First-principles data

Zn₂CaSb₂(10-11) slab (P-3m1, trigonal), 6.9 Å film by GGA-PBE → calculated direct band gap 0.825 eV; vs experiment: bulk Zn2CaSb2 (P-3m1): band gap = 0.26 eV (polycrystal, thermal gap from the Seebeck maximum)
CdBrI (P3m1, trigonal), ultrathin sheet, 1 layer by HSE06@PBE (remark: doubtful) → E_vac − E_VBM 7.04 eV
Ga₉In₃Te₂SeS₉ (P31m, trigonal) by MACE-MPA-0+D3(BJ) (machine-learned potential) → bulk elastic modulus 32 GPa
2H-InAs(10-10) slab, 15.1 Å film by r²SCAN → calculated direct band gap 0.621 eV; vs experiment: InAs (wurtzite, P63mc): band gap = 0.48 eV (nanostructure, 10 K, polarized photocurrent spectroscopy)
SnMg₄SiO₈ (F-43m, cubic), neutral antisite Si on the Mg sublattice (Si_Mg), 28-atom cell, from the pure elements by PET-OMat-S (machine-learned potential) → defect formation enthalpy ΔH_f 3.74 eV
MgZn3O4 (Cm), (010) surface, 8.1 Å film by optB88-vdW → E_vac − E_CBM 4.42 eV
CdPb₂S₂Se(10-10) slab (P-3m1, trigonal), 3.6 Å film by GGA-PBEsol → specific surface energy 0.46 J m-2
Nb4Co4Sn3Pb (P-43m), neutral Nb vacancy (site 1 of 2), 24-atom cell by PBE+rVV10L → net spin magnetic moment per cell 0.928 μ_B, largest atomic spin magnetic moment 0.246 μ_B
ordered Mo₀.₅W₀.₅S₂ (P-3m1, trigonal), substitutional Sb on the W site (Sb_W), 1 in 8 by PBE+D3(BJ) (remark: doubtful) → net spin magnetic moment per cell 0.920 μ_B
Pd₃Co (Pm-3m, cubic) by GGA-PBE → total magnetic moment per atom 0.81 μB/atom; vs experiment: Pd3Co (phase not stated): saturation moment per atom = 0.84 μB
NiPdGe₂ (Pmn2₁, orthorhombic) by r²SCAN → V/N 14.8 Å3/atom
GeSi₂O₆ (C2, monoclinic), substitutional Bi on the Ge site (Bi_Ge), 1 in 4 by GGA-PBEsol → calculated max. energy gap near E_F 3.086 eV, calculated energy of the lowest unoccupied state relative to the highest occupied state 0.439 eV